AsNiRh in F-43m
functional: vdW-DF3-opt1
V/N: 14.5 Å³/atom
expt.: AsNiRh (P4/nmm): volume = 13.05 Å³/atom (diffraction)

Pb3S5Sn2 in Immm
functional: HSE
computed smallest direct gap: 0.320 eV